Simulation summary

| Formula | Symmetry | Case | Method | Remark | Result | experiment |
|---|---|---|---|---|---|---|
| Ca2ZrTiO6 | I4/m | - | DFT-PBE | - | crystallographic density D_x 4.208 g cm⁻³; average nearest-neighbour interatomic distance 2.080 Å; a 5.557 Å; cell length c 8.057 Å; Ca–neighbour distance averaged over the 12 closest atoms 2.820 Å | - |
| alpha-GeSe | Pnma, no. 62 | - | DFT-PBE | - | electron effective mass m* 0.23 m_0 | - |
| ZrO2 | P42/nmc, no. 137 | (100) surface plane, 5.4 Å slab | DFT-PBE | - | ionization potential 4.9 eV | - |
| RhCo | R-3m, no. 166 | (11-20) surface plane, 7.8 Å slab | PBE+D2 | - | net magnetization 1.2 μ_B/atom | - |
| Mg3ZnO4 | C2/m, no. 12 | (010) surface plane, 7.5 Å slab | PBEsol+D3(BJ) | - | E_vac − E_CBM 2.9 eV | - |
| TaVP2 | Imm2 | (010) surface, 6.6 Å film | DFT-PBE | - | average nearest-neighbour interatomic distance 2.403 Å; slab thickness between the outermost nuclei 5.138 Å; shortest interatomic distance d_min 2.355 Å | - |
| Al3P2As | Imm2 | - | DFT-PBE | - | a 3.945 Å; lattice parameter b 11.83 Å; cell length c 5.578 Å; crystallographic density D_x 2.777 g cm⁻³; average nearest-neighbour interatomic distance 2.398 Å; shortest interatomic distance d_min 2.385 Å | - |
| Pt4CuAl10 | I4/mmm, no. 139 | neutral vacant Pt site (Va_Pt) (site 1 of 2), 30 atoms per supercell | DFT-PBE | - | average DOS within approximately ±0.4 eV of the Fermi level 0.380 states/eV per atom | - |
| FeNbSe4 | Cm, no. 8 | two-dimensional crystal, number of layers: 5 | DFT (LDA) | doubtful | electronic density of states at the Fermi level N(E_F) 0.358 states/eV per atom | - |
| MoSnSi | P3212, no. 153 | substitutional Al on the Sn site (Al_Sn), 1-in-9 replacement | DFT-PBEsol | - | substitution energy E_sub -1.3 eV | - |
| Zn4Te3S | P-43m, no. 215 | - | DFT-PBE | - | mean atomic volume 27 Å³ per atom | - |
| KF | Fm-3m, no. 225 | - | WC | - | calculated lowest direct band-gap energy E_dir 6.318 eV | optical gap 9.8 eV (lowest absorption peak) |
| AlGa3O6 | R3, no. 146 | - | SevenNet-0 (machine-learned potential) | - | formation energy per atom -2.1 eV/atom | - |
| MgLiBi | F-43m, no. 216 | (110) surface plane, 9.2 Å slab | PET-OMat-S (machine-learned potential) | doubtful: the cells may differ in a second way, such as a distortion that only some of them made, so their differences needn't come from the stated change | surface energy 0.0 J/m² | - |
| HfZrN2 | P4/mmm, no. 123 | (110) surface plane, 6.8 Å slab | DFT-PBE | - | average nearest-neighbour interatomic distance 2.219 Å; slab thickness between the outermost nuclei 4.803 Å; shortest interatomic distance d_min 2.139 Å | - |
| 2H-WSe2 | - | substitutional In on the W site (In_W), 1-in-8 replacement | PBE+D3(BJ) | - | a 3.341 Å; cell length c 12.70 Å; mean dopant-site bond length (CN = 6) 2.671 Å; ΔV/V (per-atom volumes) 3.217 % | - |